Compound & Symmetry & Case & Functional & Remark & Result & observed \\
\hline
ilmenite-type MgGeO3 & R-3 & - & rev-vdW-DF2 & - & lowest optical phonon at the zone centre (negative if imaginary) 195.4 cm⁻¹; mean lattice thermal conductivity at 300 K 15.68 W/(m K); lattice thermal conductivity across the c axis at 300 K 16.59 W/(m K); lattice thermal conductivity along the c axis at 300 K 13.85 W/(m K); mean lattice thermal conductivity at 300 K with a single isotope of each element 16.08 W/(m K) & - \\
iron digermanide & I4/mcm, #140 & at 6 gigapascals & MACE-MPA-0 (machine-learned potential) & - & volume 14 Å³/atom & - \\
RhNb$_2$ & I4/mcm, #140 & - & HSE06 & doubtful: it includes the strain energy of another functional's geometry & formation energy -0.4 eV/atom & - \\
C$_2$HgN$_2$S$_2$ & C2/m, #12 & at 1 gigapascals & r²SCAN+D3(BJ) & - & volume 18 Å³/atom & C2HgN2S2 (C2/m) at ambient pressure: volume = 20.12 Å³/atom (diffraction) \\
AlGaCu$_2$OSe$_3$ & P1, #1 & - & LDA & - & volume 18 Å³/atom & - \\
strontium plumbate & C2/m, #12 & - & PBEsol & - & volume 16 Å³/atom & SrPbO3 (Pnma): volume = 14.54 Å³/atom (diffraction) \\
Nb$_5$Zr & Cmmm, #65 & at 7.5 gigapascals & PBEsol & - & volume 17 Å³/atom & - \\
Sc$_2$BaKO$_6$ & P4/mmm, #123 & - & MACE-MPA-0 (machine-learned potential) & - & volume 15 Å³/atom & - \\
lithium metaborate & I$\bar{4}$2d, #122 & - & r²SCAN+D3(BJ)-ATM & - & mean electronic relative permittivity 2.816; long-wavelength refractive index (mean over directions) 1.678; birefringence (extraordinary less ordinary index) 0.019 & - \\
ordered Ga$_{0.25}$Al$_{0.75}$Sb & Cm, #8 & - & r²SCAN & - & volume 29 Å³/atom & - \\
CoNb$_2$ & I4/mcm, #140 & -3% (110) biaxial strain & HSE06 & - & calculated band gap 0.0 eV & - \\
AlHf$_2$ & P6$_3$/mmc, #194 & - & PET-MAD-S 1.6 (machine-learned potential) & - & formation energy -0.3 eV/atom & - \\
Si3GeC6 & Cm & +1.5% biaxial strain in the (100) plane & HSE06 & - & volume 10 Å³/atom & - \\
W$_2$HgZn$_3$O$_8$ & P1, #1 & - & PBEsol & - & transverse speed of sound in a polycrystal 2.192 km/s; elastic Debye temperature 303.9 K & - \\
VWS3Se & P3m1 & biaxially strained by +0.5% in the (0001) plane & r²SCAN+D3(BJ) & without LO-TO splitting & highest zone-center phonon frequency 437 cm-1 & - \\
BiZrY & I4/mmm, #139 & in the unit cell of ScZrBi & r²SCAN & - & mean distance to the nearest neighbour 3.037 Å; mean distance from the Y site to its 5 nearest neighbours 3.062 Å & - \\
Cs5CuO2Te & P4/mmm & - & TPSSh & - & calculated smallest direct gap 1.770 eV & - \\
Zr2N2S & P-3m1 & -0.8% uniaxial strain along [0001] & HSE06 & - & calculated smallest direct gap 2.612 eV & - \\
Ag2ZnSnTe4 & I-4 & +0.75% biaxial strain in the (001) plane & PBEsol & - & energy relative to the unstrained cell 0.488 meV/atom; mean in-plane stress, positive in tension 0.336 GPa & - \\
VZrSb & I4/mmm, #139 & - & PET-MAD-S 1.6 (machine-learned potential) & without LO-TO splitting & highest zone-center phonon frequency 263 cm-1 & - \\
CuAu-ordered copper indium diselenide & - & -3% (001) biaxial strain & HSE06 & - & calculated band gap 0.8 eV & unstrained CuInSe2 (chalcopyrite, I-42d): band gap = 1.04 eV (300 K) \\
CdBeSe$_2$ & Cm, #8 & - & HSE12 & - & calculated band gap 2.8 eV & - \\
Al$_2$Co$_3$W & P4/mmm, #123 & -0.75% (001) biaxial strain & PET-OMat-S (machine-learned potential) & without LO-TO splitting & highest zone-center phonon frequency 378 cm-1 & - \\
AuLaO$_3$ & R$\bar{3}$c, #167 & - & MACE-MPA-0 (machine-learned potential) & without LO-TO splitting & highest zone-center phonon frequency 459 cm-1 & - \\